Computed values

formula, symmetry, system, theory, remark, result, expt.
orthorhombic CdMg3Zn, Imm2, under 0.5 GPa, DFT-r2SCAN, -, first-shell Mg bond distance (max.) 3.357 Å; dilatation ΔV/V -1.009 %, -
monoclinic AlBN2, Cm, +0.5% biaxial strain parallel to (100), DFT-HSE06, -, calculated smallest valence-to-conduction band gap at the same k-point 4.751 eV, -
hexagonal tricopper nitride (Cu3N), P6_322, at the lattice parameters of Ni3N, v2-sregTM, -, DOS near EF (about ±0.2 eV) 0.364 states/eV per atom, -
CuAl2-type NiZr2, -, -, rVV10, -, formation enthalpy -0.34 eV per atom, "formation enthalpy -93.61 kJ/mol (298 K, direct synthesis calorimetry)"
tetragonal TiW4, I4/m, -, SG4, -, mean atomic volume 15.6 Å³ per atom, -
Sr2HgO2Br2, C2/m, -, WC, -, bulk modulus 48 GPa, -
B2 rhodium aluminide, -, "(110) plane strained biaxially by -3%, remaining dimensions unchanged", GW (G₀W₀@PBEsol), -, DOS near EF (about ±0.2 eV) 0.212 states/eV per atom; average Fermi velocity 6.075 10⁵ m/s, -
Cu3AsSe4, P-43m, at 0.5 GPa, PET-OMat-S (machine-learned potential), -, lowest q = 0 optical phonon frequency ν_opt (minus sign if imaginary) 51.50 cm⁻¹, -
tetragonal Al2NiPt, P4/mmm, -, PET-OMat-S (machine-learned potential), without LO-TO splitting, maximum zone-center phonon frequency (no LO-TO splitting) 331 cm⁻¹, -
monoclinic In5O9Y, Cm, -, WC, -, hole effective mass (harmonic mean over directions) 1.287 m_0, -
Na3ZnF6, C2/m, -, DFT-HSE06, doubtful: this method may have relaxed the cell to another structure than the given one; without LO-TO splitting, maximum zone-center phonon frequency (no LO-TO splitting) 531 cm⁻¹, -
tetragonal AlCdIr4Si2Sr4, I4mm, -, DFT-r2SCAN, -, volumetric mass density 7.538 g/cm^3; average nearest-neighbor distance ⟨dNN⟩ 2.684 Å; a-axis length 6.099 Å; length of lattice vector c 15.57 Å; average distance from the Al site to its 4 nearest neighbors 2.481 Å, -
Pb3Sn2ZnTe6, C2/m, -, DFT-r2SCAN, without LO-TO splitting, maximum zone-center phonon frequency (no LO-TO splitting) 149 cm⁻¹, -
CsKMg2SbAs, Imm2, -, DFT-PBEsol, -, electron band mass 0.14 m_0, -
orthorhombic AgCNS, Pnnm, +1.5% biaxial strain parallel to (001), DFT-r2SCAN, without LO-TO splitting, maximum zone-center phonon frequency (no LO-TO splitting) 2177 cm⁻¹, "unstrained AgCNS (C2/c): highest zone-centre phonon 2150 cm⁻¹ (powder, Raman)"
hexagonal AlMg2, P6_3/mmc, -, r²SCAN+rVV10, -, DOS near EF (about ±0.2 eV) 0.399 states/eV per atom, -